{"formula": "Ba₂TiSnO₆ (barium titanium tin oxide)", "sg": "Fm-3m", "case": "Bi_Sn, 1/4 substitution", "xc": "DFT-PBEsol", "substitution energy [eV]": 2.9}
{"formula": "WSiGe(010) surface", "sg": "Pmmn", "case": "slab thickness = 12.1 Å", "xc": "DFT-r2SCAN", "work function [eV]": 4.6}
{"formula": "Li₂MgZrO₄ (lithium magnesium zirconium oxide)", "sg": "I-4m2", "case": "(100)-oriented surface, slab thickness = 6.3 Å", "xc": "DFT-PBEsol", "electron affinity [eV]": 2.2}
{"formula": "CdPO3", "sg": "R3", "xc": "SevenNet-0+D3(BJ) (machine-learned potential)", "elastic constant C11 [GPa]": 32.15, "elastic constant C12 [GPa]": 26.03, "elastic constant C13 [GPa]": 12.19, "elastic constant C33 [GPa]": 32.86, "elastic constant C44 [GPa]": 0.48}
{"formula": "C16 Zr₂Fe(101) surface", "case": "slab thickness = 6.3 Å", "xc": "DFT-r2SCAN", "work function [eV]": 3.8}
{"formula": "Sb3AsSe3", "sg": "R3m", "case": "S substituting for As, 1 in 4", "xc": "DFT-PBEsol", "substitution energy [eV]": 1.2}
{"formula": "MoReS₃Se", "sg": "Pm", "xc": "rVV10", "calculated band gap [eV]": 0.0}
{"formula": "Au₂Cu₃ intermetallic", "sg": "C2/m", "xc": "EAM (force field)", "lowest optical phonon at the zone centre (negative if imaginary) [cm⁻¹]": 77.93}
{"formula": "WSeS", "sg": "C2/m", "xc": "PBE+D3(BJ)", "lattice constant a [Å]": 25.64, "lattice constant b [Å]": 3.216, "lattice constant c [Å]": 5.557, "density [g/cm³]": 8.719, "mean distance to the nearest neighbour [Å]": 2.447, "β of the conventional cell [°]": 101.4}
{"formula": "Sc₂InGaO₆ (scandium indium gallium oxide)", "sg": "R3", "xc": "r2SCAN+rVV10", "volume [Å³ per atom]": 11}
{"formula": "Sn₂NBr", "case": "sheet", "xc": "DFT-PBE", "formation energy [eV per atom]": -0.1}
{"formula": "TaAg3", "sg": "Pm-3m", "xc": "SevenNet-l3i5 (machine-learned potential)", "volume [Å³ per atom]": 18}
{"formula": "CdPd₅Au₃In₃Sn₃", "sg": "P31m", "case": "far configuration", "xc": "MACE-MPA-0 (machine-learned potential)", "remark": "doubtful: the cell, or its vacuum, may be too small for this result", "interaction energy of the pair (negative for attraction) [eV]": 0.081}
{"formula": "LaNiBN(100) surface", "sg": "P4/nmm", "case": "slab thickness = 7.5 Å", "xc": "DFT-PBE", "density of states within about 0.2 eV of the Fermi level [states/eV per atom]": 0.528}
{"formula": "MoO3-II", "sg": "P21/m", "case": "sheet, 3 layers", "xc": "PBE0@PBE", "electron affinity [eV]": 6.0, "expt.": "MoO3 (Pnma): electron affinity = 6.4 eV"}
{"formula": "B2 RuAl(110) surface", "case": "slab thickness = 6.4 Å", "xc": "DFT-PBEsol", "remark": "doubtful: it includes the strain energy of another functional's geometry", "surface energy [J/m²]": 2.5}
{"formula": "γ-CuI(110) surface", "sg": "F-43m", "case": "slab thickness = 14.8 Å", "xc": "DFT-r2SCAN", "calculated smallest direct gap [eV]": 1.933, "expt.": "bulk CuI (F-43m): band gap = 2.95 eV (298 K)"}
{"formula": "AuCu intermetallic", "case": "(110) film, about 10 Å thick, with iridium in place of the outermost gold", "xc": "DFT-PBEsol", "mean distance to the nearest neighbour [Å]": 2.612, "distance from a replaced site to the nearest atom of the rest of the film [Å]": 2.542}
{"formula": "YB6", "sg": "Pm-3m", "case": "neutral Y vacancy, 28-atom cell, Y-rich", "xc": "optB88-vdW", "remark": "doubtful: it includes the strain energy of another functional's geometry", "formation energy [eV]": 3.4}
{"formula": "GaAlNAs(11-20) surface", "sg": "P3m1", "case": "slab thickness = 3.6 Å", "xc": "DFT-PBE", "mean distance to the nearest neighbour [Å]": 1.973, "distance between the film's outermost nuclei [Å]": 2.903, "shortest distance between two atoms [Å]": 1.806}
{"formula": "D023 HfAl₃(100) surface", "case": "slab thickness = 3.9 Å", "xc": "DFT (LDA)", "mean distance to the nearest neighbour [Å]": 2.675, "distance between the film's outermost nuclei [Å]": 2.794, "shortest distance between two atoms [Å]": 2.566}
{"formula": "zinc-blende HfC", "sg": "F-43m", "case": "(110) surface, 10.6 Å film", "xc": "DFT-PBEsol", "surface energy [J/m²]": 2.1, "expt.": "HfC (phase not stated): mean surface energy = 2.13 J/m² (1723 K, multiphase equilibrium)"}
{"formula": "BP", "case": "(110) film, about 11 Å thick, with arsenic in place of the outermost phosphorus", "xc": "DFT-PBE", "electron affinity [eV]": 4.9}
{"formula": "Pt2HgSe3", "sg": "P-3m1", "xc": "DFT (LDA)", "lattice constant a [Å]": 7.329, "lattice constant c [Å]": 5.179, "expt.": "a = 7.348, c = 5.295 Å (powder X-ray diffraction)"}
{"formula": "Al₅InP₆ (aluminum indium phosphide)", "sg": "Cm", "xc": "DFT-PBEsol", "remark": "doubtful", "electron effective mass [electron masses]": 0.32}
{"formula": "TaW intermetallic", "sg": "Cmmm", "case": "(010)-oriented surface, slab thickness = 11.6 Å", "xc": "vdW-DF-cx", "density of states within about 0.2 eV of the Fermi level [states/eV per atom]": 0.788}
{"formula": "TiIrO₄ (titanium iridium oxide)", "sg": "I-4m2", "case": "(100)-oriented surface, slab thickness = 5.8 Å", "xc": "DFT-PBE", "work function [eV]": 5.7}
{"formula": "CdZn2Te3", "sg": "P3m1", "case": "(11-20) surface, 6.5 Å film", "xc": "DFT (LDA)", "electron affinity [eV]": 4.0}
{"formula": "Sn₂S₃Se", "sg": "Pm", "case": "sheet, 2 monolayers", "xc": "PBE+D3(BJ)", "mean distance to the nearest neighbour [Å]": 2.604, "height between the outermost atoms [Å]": 8.996, "mean spacing of the layers [Å]": 5.890}
{"formula": "ScZn₃ intermetallic", "sg": "P6₃/mmc", "xc": "DFT-PBEsol", "density of states within about 0.4 eV of the Fermi level [states/eV per atom]": 0.487}
{"formula": "Au₄PbGe (gold lead germanide)", "sg": "I-4m2", "xc": "SevenNet-l3i5 (machine-learned potential)", "remark": "doubtful", "energy of mixing from Au2Pb and Au2Ge in the Fd-3m structure [meV/atom]": -1.403}
{"formula": "CsMgF3", "sg": "Pm-3m", "xc": "vdW-DF-C09", "highest zone-centre vibration of the computed cell [cm⁻¹]": 404.8}